Calculated properties

FeCoPt<sub>4</sub>Ni<sub>2</sub> (Pmmm, no. 47), 2 + 2 superlattice by DFT-PBEsol => DOS near E<sub>F</sub> (about ±0.4 eV) 1.168 states/eV per atom, spin polarization around the Fermi energy -33.78 %, largest atomic spin magnetic moment 2.976 μ_B
SnGeTeSe (Pm) by rev-vdW-DF2 => average distance between Te and its 3 nearest neighbours 2.904 Å
NiTa<sub>2</sub> (Fm-3m, no. 225) by SevenNet-0 (machine-learned potential) => volume per atom 17.4 Å^3/atom; vs expt.: NiTa2 (I4/mcm): volume = 15.69 Å³/atom (diffraction)
HfSSe, atomically thin sheet, two layers, parallel, S over Hf by DFT (LDA) (remark: doubtful) => electron affinity (EA) 5.48 eV
SnC (P6<sub>3</sub>mc, no. 186) by DFT-PBE => volume per atom 16.4 Å^3/atom
Al2AsP (Pmmm), 3 + 3 superlattice by DFT-PBE => density 3.799 g/cm^3, average nearest-neighbor distance 2.547 Å, cell length a 3.636 Å, length of lattice vector b 5.199 Å, lattice constant c 11.09 Å, average distance between P and its 6 nearest neighbours 2.551 Å
CdHg<sub>2</sub>Zn<sub>3</sub>Se<sub>3</sub>S<sub>3</sub> (Cm, no. 8), 2 + 2 superlattice by PBE0@PBE => computed band gap 1.75 eV
PdAuSn<sub>4</sub>Bi<sub>4</sub> (C2, no. 5), 1 + 1 superlattice by SCAN (remark: doubtful: it includes the strain energy of another functional's geometry) => enthalpy of formation -0.04 eV atom⁻¹
LuAuSn (P6<sub>3</sub>mc, no. 186) by DFT (r2SCAN) => DOS near E<sub>F</sub> (about ±0.4 eV) 0.133 states/eV per atom
SnGe3S2TeSe (Pm), 1 + 1 superlattice by r²SCAN+rVV10 => harmonic mean of the directional hole effective masses 0.938 m_0
BiSbSeTe<sub>2</sub>, atomically thin sheet by hybrid DFT (HSE06) => computed band gap 1.13 eV
HfZrTi2N4 (Cm), 1 + 1 superlattice by DFT (LDA) => enthalpy of formation -2.12 eV atom⁻¹